Computed values

## CaAu₂AgZn₂ [P-3m1]
SevenNet-l3i5 (machine-learned potential) results
remark: without LO-TO splitting
highest Γ-point phonon frequency: 179 cm-1

## Ti₂ZnAl₃ [P6₃/mmc]
LDA results
electronic density of states near the Fermi level (within about 0.4 eV): 0.656 states/eV per atom

## TaWMoSi6 [Fmm2]
HSE06 results
formation enthalpy: -0.44 eV per atom

## GaBNAs [P3m1]
PBEsol results
frequency of the highest optical mode at Γ in the computed cell: 873.6 cm-1

## VSn₂Se₄Te₂ [C2/m], on the lattice of VPt2Se4Te2
rVV10 results
remark: without LO-TO splitting
highest Γ-point phonon frequency: 240 cm-1

## GaSiSb [P-3m1], on the lattice of GaGeSb
r2SCAN results
electronic density of states near the Fermi level (within about 0.2 eV): 0.037 states/eV per atom

## A15 Cr₃Pt [Pm-3n], at 1.5 GPa
r2SCAN results
remark: without LO-TO splitting
highest Γ-point phonon frequency: 259 cm-1

## La₂Cl₃I₃ [P-6]
r2SCAN results
bulk modulus: 30 GPa

## Pb₃Hg₂Se₃Te₂ [Cm]
PBEsol results
⟨d⟩ from the Pb site to its 4 NNs: 3.041 Å

## Cd₂AgAu₅ [I4/mmm]
r2SCAN results
electronic density of states near the Fermi level (within about 0.4 eV): 0.277 states/eV per atom
frequency of the highest optical mode at Γ in the computed cell: 150.0 cm-1

## SrPbS2 [R-3m]
PET-OMat-S (machine-learned potential) results
remark: without LO-TO splitting
highest Γ-point phonon frequency: 233 cm-1

## Cs₂CdH₄ [I4/mmm]
OFR2 results
average volume per atom: 19.6 Å³/atom

## SnSiC [P-3m1]
r2SCAN results
average volume per atom: 17.9 Å³/atom

## wurtzite CdO [P63mc], +4.5% biaxial strain in the (10-10) plane, other dimensions held
LDA results
remark: without LO-TO splitting
highest Γ-point phonon frequency: 407 cm-1
lab value: unstrained CdO (rocksalt, Fm-3m): highest zone-centre phonon 262 cm⁻¹ (infrared measurements)

## In₂AlGaS₄ [Cm]
PBEsol results
average volume per atom: 23.1 Å³/atom

## Cd₄SbAsI₂ [I-4]
r2SCAN results
remark: doubtful
hole effective mass (harmonic mean over directions): 0.665 m₀